Cs3As5O9 (P31m): theory against experiment

Lattice constant a: calculated: PBE 8.719 Å; PBEsol 8.464 Å | lab: 8.455 Å (diffraction)
Volume: calculated: PBE 24.19 Å³/atom; PBEsol 22.18 Å³/atom; SevenNet-l3i5 (machine-learned potential) 24.3 Å³/atom; r2SCAN 22.68 Å³/atom; r2SCAN+rVV10 21.73 Å³/atom; MACE-MPA-0 (machine-learned potential) 24.72 Å³/atom | lab: 21.95 Å³/atom (diffraction)
Lattice constant c: calculated: PBE 6.231 Å; PBEsol 6.077 Å | lab: 6.026 Å (single crystal, single-crystal X-ray diffraction); 6.026 Å (diffraction)